Al2IrCoBe8 in P-4m2 | PET-OMAD-S (machine-learned potential) | volume 9.1 Å³ per atom
In2IrLa in Cmcm | r2SCAN | volume 24.5 Å³ per atom
In4AuPdLa12 in P-62m | r2SCAN | volume 32.1 Å³ per atom
Rh5Ni3Nb4 in Pm | r2SCAN | volume 14.4 Å³ per atom
CaSn2Zn3O6 in P4mm | rev-vdW-DF2 | volume 16.2 Å³ per atom
WMoV2S8 in Pmm2 | r²SCAN+D3(BJ) | volume 17.5 Å³ per atom
Ba3Ga4Si2 in C2/m | SevenNet-l3i5 (machine-learned potential) | volume 28.1 Å³ per atom
Be5Cd3S4Se4 in P3m1, at p = 16 GPa | PBEsol | volume 16.2 Å³ per atom
In2Au6Ag in C2/m | PBEsol | volume 17.9 Å³ per atom
AlAuMg2Te4 in I-42m | SevenNet-0 (machine-learned potential) | volume 32.6 Å³ per atom
NiCo3TaTi in R3m | r2SCAN (remark: doubtful) | volume 12.6 Å³ per atom
MnK2S2 in Ibam, uniaxial strain ε = -1.5% along [100] | MACE-MPA-0+D3(BJ) (machine-learned potential) | volume 26.7 Å³ per atom [experiment: unstrained MnK2S2 (Ibam): volume 27.06 Å³/atom (diffraction)]
Cu2Pt3Rh2 in R3m, at p = 8 GPa | PBEsol | volume 13.3 Å³ per atom
ZnCd3MgS3Se2 in P1, ordered, space group P1, 45% unlike pairs | SevenNet-0 (machine-learned potential) | volume 25.7 Å³ per atom
Pd5CoFe in R3m | PET-OMat-S (machine-learned potential) | volume 14.4 Å³ per atom
AgBaSeF in P4/nmm | LDA | volume 20.8 Å³ per atom